{"compound": "FeNiO2", "space_group": "C2/m", "system": "+2% biaxial strain in the (100) plane, other dimensions held", "method": "revPBE", "remark": "doubtful", "density of states N(E) averaged over approximately EF ± 0.4 eV [states/eV per atom]": 0.807}
{"compound": "cubic O3SiSn", "space_group": "Pm-3m, no. 221", "method": "MACE-MPA-0 (machine-learned potential)", "lowest ω_opt(Γ) (< 0 if imaginary) [cm⁻¹]": -82.52}
{"compound": "cubic In6IrO8Si2", "space_group": "Fm-3m, no. 225", "method": "SCAN", "remark": "doubtful: it includes the strain energy of another functional's geometry", "ΔEf [eV atom⁻¹]": -1.82}
{"compound": "tetragonal CdCuGe2O4", "space_group": "P4mm, no. 99", "system": "under 1 GPa", "method": "rev-vdW-DF2", "average volume per atom [Å³/atom]": 13.8}
{"compound": "tetragonal YSc2AlN4 (yttrium scandium aluminum nitride)", "space_group": "I-4m2, no. 119", "method": "r²SCAN", "computed Eg^dir [eV]": 0.806}
{"compound": "LiLaTi2O6", "space_group": "I-42m", "system": "at 4.5 GPa", "method": "GGA-PBE", "(V − V0)/V0 [%]": -2.673}
{"compound": "cubic Mg4TiN4 (magnesium titanium nitride)", "space_group": "P-43m, no. 215", "method": "GGA-PBE", "total (electronic + ionic) dielectric constant": 15.5}
{"compound": "monoclinic copper diphosphide", "space_group": "P2_1/c, no. 14", "system": "-0.5% biaxial strain parallel to (010)", "method": "SevenNet-l3i5+D3(BJ) (machine-learned potential)", "average volume per atom [Å³/atom]": 15.3, "expt.": "unstrained CuP2 (P21/c): volume = 16.14 Å³/atom (diffraction)"}
{"compound": "Al2B3N3P2", "space_group": "Cm", "system": "at 20 GPa", "method": "LAK", "remark": "doubtful", "hole conductivity effective mass (directional harmonic mean) [m0]": 0.440}
{"compound": "cubic Ba2AgSb (barium silver antimonide)", "space_group": "Fm-3m, no. 225", "system": "+0.5% biaxial strain parallel to (110)", "method": "MACE-MPA-0 (machine-learned potential)", "average volume per atom [Å³/atom]": 37.7}
{"compound": "monoclinic Al2TaNbSe8 (aluminum tantalum niobium selenide)", "space_group": "C2/m, no. 12", "method": "DFT-LDA", "ΔEf [eV atom⁻¹]": -0.67}
{"compound": "monoclinic ordered Sn0.5Si0.5O2", "space_group": "P2_1, no. 4", "method": "GGA-PBEsol", "ΔEf [eV atom⁻¹]": -2.04}